First-principles data

Compound; Symmetry; lab value; Theory; Atomic volume [Å³ per atom]
Bi2Se3; R-3c, no. 167; Bi2Se3 (R-3m): volume 28.38 Å³/atom (diffraction); PET-MAD-S 1.6 (machine-learned potential); 31.4